Calculated properties

r²SCAN+rVV10 gives Ag2MoI4O14 (C2/c, No. 15) a computed least direct gap of 2.18 eV. r²SCAN+rVV10 predicts that niobium iron antimonide (F-43m, No. 216) has a formation energy of -0.27 eV per atom. PBE0 gives zinc aluminate spinel (Fd-3m, No. 227) (remark: the highest polar mode's) a TO phonon at Γ of 658 cm⁻¹. As measured, Rh2S3 (Pbcn) has a volume of 15.54 Å³/atom (diffraction). OFR2 gives bowieite (rhodium sesquisulfide) a volume of 15.6 Å³ per atom. Measurements on VMoO5 (P4/n) find a volume of 13.30 Å³/atom (diffraction). r²SCAN0 predicts that vanadyl molybdate (P4/n, No. 85) has a volume of 13.3 Å³ per atom. r2SCAN meta-GGA gives chalcopyrite copper gallium disulfide a cohesive energy of 3.86 eV per atom. HSE06+D3 gives chalcopyrite ZnGeAs2 (I-42d) a bulk modulus of 77 GPa. When NaBrO3 (P213) is measured, the optical gap is 4.85 eV (single crystal, fundamental absorption, indirect transitions, optical absorption). HSE06 hybrid DFT predicts that sodium bromate (P213, No. 198) has a computed band gap of 6.57 eV. PBE+D3 gives gillespite I (BaFeSi4O10) (remark: D3 may have made this false; in its own antiferromagnetic order) a magnetic moment of 0.00 μB per atom. Measurements on LaGaO3 (Pnma) find a static permittivity of 25 (perovskite, 298 K). r²SCANh predicts that orthorhombic LaGaO3 (Pnma) has a static dielectric constant of 26.1. Experiment gives CuGaTe2 (I-42d) a bulk modulus of 44 GPa (chalcopyrite). r2SCAN meta-GGA gives chalcopyrite copper gallium ditelluride a bulk modulus of 55 GPa. r²SCAN+D4 gives Heusler Ni2VGa a formation energy of -0.32 eV per atom.